Simulation summary

* CoSn2 [Fm-3m], +1% (001) biaxial strain: HSE06 volume 19 Å³/atom; vs expt.: unstrained CoSn2 (I4/mcm): volume 18.42 Å³/atom (diffraction)
* Sb4Se3 [R-3m], uniaxially strained by +1% along [1-100]: MACE-MPA-0+D3(BJ) (machine-learned potential) strain energy 0.316 meV per atom, σ (uniaxial, tension positive) 0.379 GPa